Simulation summary

Experimentally, HRb (Fm-3m) has an optical gap of 4.91 eV (at an unstated temperature, by optical transmission). Within DFT (PBEsol), rock-salt HRb in Fm-3m is found to have a theoretical smallest direct gap of 2.695 eV.